{"compound": "HfZrSbN", "space_group": "P6̄m2", "method": "MACE-MPA-0 (machine-learned potential)", "mean atomic volume [Å^3/atom]": 17}
{"compound": "Lu10CuAu", "space_group": "I4/mmm", "system": "+2.4% uniaxial strain along [001]", "method": "r2SCAN+SOC", "mean atomic volume [Å^3/atom]": 27}
{"compound": "AgAsSe₂", "space_group": "R3m", "method": "LDA", "mean atomic volume [Å^3/atom]": 20, "lab value": "AgAsSe2 (R-3m): volume = 22.54 Å³/atom (diffraction)"}
{"compound": "In₇P₂AsSb₄", "space_group": "R3m", "method": "r²SCAN", "mean atomic volume [Å^3/atom]": 31}
{"compound": "Be₂Zn₃CdSe₂Te₄", "space_group": "C2", "system": "-2% uniaxial strain along [100]", "method": "r²SCAN", "mean atomic volume [Å^3/atom]": 25}
{"compound": "Al₃BAs₄", "space_group": "Amm2", "method": "SevenNet-0 (machine-learned potential)", "mean atomic volume [Å^3/atom]": 21}
{"compound": "ZnHgTe2", "space_group": "Pmn21", "system": "at 1 GPa", "method": "HISS", "mean atomic volume [Å^3/atom]": 31}
{"compound": "MgRuPdIn", "space_group": "F-43m", "method": "HISS+SOC", "mean atomic volume [Å^3/atom]": 16}
{"compound": "hexagonal magnesium boron nitride", "method": "HSE", "mean atomic volume [Å^3/atom]": 12, "lab value": "volume = 12.46 Å³/atom (diffraction)"}
{"compound": "Sn₂PbSiO₈", "space_group": "Cmmm", "method": "r²SCAN", "mean atomic volume [Å^3/atom]": 11}
{"compound": "Hf₂VIn", "space_group": "P4/mmm", "method": "rSCAN", "mean atomic volume [Å^3/atom]": 20}
{"compound": "HfAu₅", "space_group": "P6̄2m", "method": "optB88-vdW", "mean atomic volume [Å^3/atom]": 18}
{"compound": "TiPtAl", "space_group": "P6₃/mmc", "method": "EAM (force field)", "mean atomic volume [Å^3/atom]": 17}
{"compound": "MoTi3N4", "space_group": "Pmmm", "method": "GGA-PBEsol", "mean atomic volume [Å^3/atom]": 9}
{"compound": "MgRh₂NiC", "space_group": "P4/mmm", "system": "-2.4% biaxial strain in the (110) plane", "method": "GGA-PBEsol", "mean atomic volume [Å^3/atom]": 12}
{"compound": "Cs₂MgPbCl₆", "space_group": "Fm3̄m", "method": "vdW-DF3-opt1", "mean atomic volume [Å^3/atom]": 30}